Task: estimate the DFT-LDA result for ZnAg$_{2}$Sr in R3m.
Answer: density of states within about 0.2 eV of the Fermi energy 0.426 states/eV per atom and mean carrier speed at the Fermi energy 7.684 10⁵ m/s

Task: estimate the DFT-LDA result for SnV$_{5}$ in Cmmm.
Answer: density of states within about 0.2 eV of the Fermi energy 0.965 states/eV per atom

Q: What does r2SCAN meta-GGA give for AgTaSc in P4/nmm?
A: The density of states within about 0.2 eV of the Fermi energy is 0.680 states/eV per atom, the ħω_p (directional average) is 3.552 eV, the ħω_p,ab is 3.562 eV, the unscreened plasma frequency along c is 3.532 eV, the direction-averaged resistivity scaling figure of merit (ρ$_{0λ}$) is 18.82 10⁻¹⁶ Ω m² and the ab-plane ρ × λ is 17.82 10⁻¹⁶ Ω m².

Q: What does GAM give for Zn$_{4}$Pt$_{3}$Rh in P4/mmm (+3% shear deformation between [100] and [001])?
A: The density of states within about 0.2 eV of the Fermi energy is 0.223 states/eV per atom, the ΔE vs. the undeformed cell is 4.965 meV per atom and the shearing stress (τ) is 3.635 GPa.

Q: What does HSE06 hybrid DFT give for Ag$_{4}$NiRh in Pmmm?
A: The density of states within about 0.2 eV of the Fermi energy is 0.309 states/eV per atom, the spin polarization P close to the Fermi level is -29.63 % and the largest on-site spin moment is 1.018 μ_B.

Task: estimate the rev-vdW-DF2 result for Nb2TiMo in Cmm2 (on the lattice of Nb2WMo).
Answer: density of states within about 0.2 eV of the Fermi energy 1.310 states/eV per atom and mean carrier speed at the Fermi energy 3.431 10⁵ m/s

Q: What does OFR2 give for Ag2In2Se3S in Pm (-1% uniaxial strain along [010])?
A: The density of states within about 0.2 eV of the Fermi energy is 0.052 states/eV per atom, the ΔE vs. the undeformed cell is 0.283 meV per atom and the uniaxial stress (tension positive) is -0.361 GPa.

Q: What does vdW-DF2 give for SnGe$_{5}$Si$_{2}$ in Cmm2 (+4.5% biaxial strain parallel to (001))?
A: The density of states within about 0.2 eV of the Fermi energy is 0.091 states/eV per atom, the ΔE vs. the undeformed cell is 26.16 meV per atom and the half-trace of the in-plane stress tensor (compression negative) is 3.323 GPa.

Q: What does DFT (PBEsol) give for SnCuRuMg in F$\bar{4}$3m?
A: The density of states within about 0.2 eV of the Fermi energy is 0.508 states/eV per atom, the mean carrier speed at the Fermi energy is 5.948 10⁵ m/s, the G$_{Hill}$ is 34.19 GPa, the E$_{Hill}$ is 94.58 GPa, the elastic stiffness c11 is 144.9 GPa and the elastic stiffness c12 is 129.9 GPa.

Q: What does DFT (PBEsol) give for In$_{2}$AgSrGe in I4mm?
A: The density of states within about 0.2 eV of the Fermi energy is 0.244 states/eV per atom, the ħω_p (directional average) is 4.294 eV, the ħω_p,ab is 5.006 eV, the unscreened plasma frequency along c is 2.279 eV, the direction-averaged resistivity scaling figure of merit (ρ$_{0λ}$) is 24.62 10⁻¹⁶ Ω m² and the ab-plane ρ × λ is 18.28 10⁻¹⁶ Ω m².

Q: What does HSE06 hybrid DFT give for BaSrPdAg in F-43m?
A: The density of states within about 0.2 eV of the Fermi energy is 0.501 states/eV per atom, the mean carrier speed at the Fermi energy is 5.757 10⁵ m/s, the G$_{Hill}$ is 12.53 GPa, the E$_{Hill}$ is 32.96 GPa, the elastic stiffness c11 is 53.17 GPa and the elastic stiffness c12 is 18.08 GPa.

Q: What does rev-vdW-DF2 give for WTa$_{2}$C$_{2}$Si in I4mm?
A: The density of states within about 0.2 eV of the Fermi energy is 0.424 states/eV per atom.

Task: estimate the DFT-LDA result for VSe in P6$_{3}$/mmc (-1.6% biaxial strain parallel to (0001)) (remark: not the ground state).
Answer: density of states within about 0.2 eV of the Fermi energy 1.300 states/eV per atom, mean carrier speed at the Fermi energy 2.138 10⁵ m/s, spin polarization P close to the Fermi level 40.67 %, largest on-site spin moment 1.633 μ_B, ΔE vs. the undeformed cell 1.979 meV per atom and half-trace of the in-plane stress tensor (compression negative) 0.134 GPa

Task: estimate the DFT (PBEsol) result for TiV4W in F-43m.
Answer: density of states within about 0.2 eV of the Fermi energy 1.533 states/eV per atom, G$_{Hill}$ 43.87 GPa, E$_{Hill}$ 122.9 GPa, elastic stiffness c11 280.9 GPa, elastic stiffness c12 169.2 GPa and elastic stiffness c44 37.30 GPa

Q: What does r2SCAN meta-GGA give for Ga$_{2}$LaBaGe$_{2}$ in P$\bar{3}$m1?
A: The density of states within about 0.2 eV of the Fermi energy is 0.439 states/eV per atom, the ħω_p (directional average) is 3.200 eV, the ħω_p,ab is 3.280 eV, the unscreened plasma frequency along c is 3.034 eV, the direction-averaged resistivity scaling figure of merit (ρ$_{0λ}$) is 23.02 10⁻¹⁶ Ω m² and the ab-plane ρ × λ is 22.99 10⁻¹⁶ Ω m².

Task: estimate the HSE06 hybrid DFT result for delafossite CoPdO$_{2}$ (under biaxial strain of +2.4% in the (0001) plane, other dimensions fixed).
Answer: density of states within about 0.2 eV of the Fermi energy 0.082 states/eV per atom, ΔE vs. the undeformed cell 16.85 meV per atom and half-trace of the in-plane stress tensor (compression negative) 10.48 GPa

Task: estimate the r2SCAN+SOC result for L10 CoPt in P4/mmm (-1.2% uniaxial strain along [110]).
Answer: density of states within about 0.2 eV of the Fermi energy 0.784 states/eV per atom, largest on-site spin moment 2.142 μ_B and largest orbital moment magnitude on any atom 0.072 μ_B
In the lab, CoPt (P4/mmm) shows an ordered moment of 1.7 μB (for Co, on a powder).

Task: estimate the r2SCAN meta-GGA result for Ti$_{2}$LaSi$_{2}$C in P4/mmm.
Answer: density of states within about 0.2 eV of the Fermi energy 0.403 states/eV per atom, G$_{Hill}$ 97.22 GPa, E$_{Hill}$ 235.1 GPa, elastic stiffness c11 287.4 GPa, elastic stiffness c12 83.12 GPa and elastic stiffness c13 61.28 GPa

Task: estimate the r2SCAN meta-GGA result for AlIn$_{4}$PSb$_{4}$ in R3m (using the Ga$_{4}$AlPSb$_{4}$ cell parameters).
Answer: density of states within about 0.2 eV of the Fermi energy 0.022 states/eV per atom

Q: What does DFT (PBEsol) give for β-MoGe$_{2}$?
A: The density of states within about 0.2 eV of the Fermi energy is 0.234 states/eV per atom, the mean carrier speed at the Fermi energy is 3.989 10⁵ m/s, the ħω_p (directional average) is 2.539 eV, the ħω_p,ab is 2.189 eV, the unscreened plasma frequency along c is 3.124 eV and the direction-averaged resistivity scaling figure of merit (ρ$_{0λ}$) is 35.27 10⁻¹⁶ Ω m².

Q: What does PBEsol+SOC give for PbMnAg$_{2}$Te$_{4}$ in I$\bar{4}$2m?
A: The density of states within about 0.2 eV of the Fermi energy is 0.416 states/eV per atom, the largest on-site spin moment is 3.913 μ_B and the largest orbital moment magnitude on any atom is 0.044 μ_B.

Q: What does HSE06 hybrid DFT give for CdPd$_{2}$Pt in P4/mmm?
A: The density of states within about 0.2 eV of the Fermi energy is 0.510 states/eV per atom.

Task: estimate the WC result for Cu$_{3}$AsS$_{4}$ in P$\bar{4}$3m (uniaxial strain ∥ [110]: +2%, transverse dimensions constant).
Answer: density of states within about 0.2 eV of the Fermi energy 0.379 states/eV per atom

Q: What does r2SCAN meta-GGA give for TiAl2Si2 in P-3m1?
A: The density of states within about 0.2 eV of the Fermi energy is 0.295 states/eV per atom, the ħω_p (directional average) is 2.259 eV, the ħω_p,ab is 2.604 eV, the unscreened plasma frequency along c is 1.324 eV, the direction-averaged resistivity scaling figure of merit (ρ$_{0λ}$) is 37.60 10⁻¹⁶ Ω m² and the ab-plane ρ × λ is 29.35 10⁻¹⁶ Ω m².

Task: estimate the r2SCAN meta-GGA result for AgMgSr$_{2}$ in P4mm.
Answer: density of states within about 0.2 eV of the Fermi energy 0.527 states/eV per atom, mean carrier speed at the Fermi energy 5.170 10⁵ m/s, ħω_p (directional average) 3.854 eV, ħω_p,ab 3.736 eV, unscreened plasma frequency along c 4.080 eV and direction-averaged resistivity scaling figure of merit (ρ$_{0λ}$) 21.68 10⁻¹⁶ Ω m²

Task: estimate the MS1 result for Ti$_{3}$TaSi$_{2}$Ge$_{2}$ in Pmmm.
Answer: density of states within about 0.2 eV of the Fermi energy 0.532 states/eV per atom

Q: What does DFT (PBEsol) give for In$_{2}$Au$_{2}$MgNa in P$\bar{3}$m1?
A: The density of states within about 0.2 eV of the Fermi energy is 0.282 states/eV per atom.

Task: estimate the HSE12s result for Cu$_{2}$AuAg$_{5}$ in I4/mmm.
Answer: density of states within about 0.2 eV of the Fermi energy 0.235 states/eV per atom

Q: What does HISS give for CoGe in P6/mmm?
A: The density of states within about 0.2 eV of the Fermi energy is 0.204 states/eV per atom.

Task: estimate the OFR2 result for Ni$_{2}$BaSi$_{2}$ in C2/m.
Answer: density of states within about 0.2 eV of the Fermi energy 0.389 states/eV per atom

Task: estimate the HSE06 hybrid DFT result for LaScPd2Ga2 in P-3m1.
Answer: density of states within about 0.2 eV of the Fermi energy 0.534 states/eV per atom

Task: estimate the DFT-LDA result for Ru$_{2}$YGeP in I4mm.
Answer: density of states within about 0.2 eV of the Fermi energy 0.350 states/eV per atom